K3SbSe4 (R3c): theory against experiment

### Volume
| source | value | notes |
|---|---|---|
| r2SCAN+rVV10 | 31.42 Å³/atom | calculated |
| HSEsol | 31.67 Å³/atom | calculated |
| PET-OMat-S (machine-learned potential) | 34.15 Å³/atom | calculated |
| r2SCAN | 32.71 Å³/atom | calculated |
| PBE | 34.11 Å³/atom | calculated |
| PBEsol | 31.51 Å³/atom | calculated |
| lab | 31.74 Å³/atom | diffraction |

### Lattice constant c
| source | value | notes |
|---|---|---|
| r2SCAN | 13.45 Å | calculated |
| PBEsol | 13.32 Å | calculated |
| PBE | 13.62 Å | calculated |
| lab | 13.596 Å | diffraction |

### Lattice constant a
| source | value | notes |
|---|---|---|
| r2SCAN | 11.61 Å | calculated |
| PBE | 11.76 Å | calculated |
| PBEsol | 11.45 Å | calculated |
| lab | 11.375 Å | diffraction |